First-principles data

Compound; Space group; System; Functional; Remark; Result; experiment
RbNa2P; #225; -; PBEsol; -; "directional harmonic mean hole mass ⟨1/m_h*⟩⁻¹ 0.272 m0; shear modulus (VRH average) 10.81 GPa; VRH Young's modulus 28.18 GPa; elastic constant C11 43.62 GPa; elastic constant C12 14.11 GPa"; -
TaWTi; #38; -; PBEsol; -; bulk modulus K 204 GPa; -
Ag2LiGaF6; #225; on the lattice of K2LiGaF6; r²SCAN; without LO-TO splitting; top zone-centre optical mode 535 cm-1; -
AgHg2InTe4; #121; -; r²SCAN; doubtful: the gap is so narrow that the bands may be crossed or inverted; computed band-gap energy 0.03 eV; -
Na2MgGeTe4; #82; -; r²SCAN; doubtful: it relaxed to a cell whose proportions differ from the given one's by over 8%; formation enthalpy -0.71 eV atom⁻¹; -
Ag2CuVTe4; #111; -; HSE06; -; computed band-gap energy 1.31 eV; -
BaMgSe2; #63; on the lattice of BaMgS2; HSE06; -; computed band-gap energy 2.54 eV; -
HgSe (mercury selenide); #154; -2.25% uniaxial strain along [1-100], other dimensions held; SevenNet-l3i5 (machine-learned potential); without LO-TO splitting; top zone-centre optical mode 214 cm-1; unstrained HgSe (F-43m): highest zone-centre phonon 133 cm⁻¹ (90 K, Raman scattering)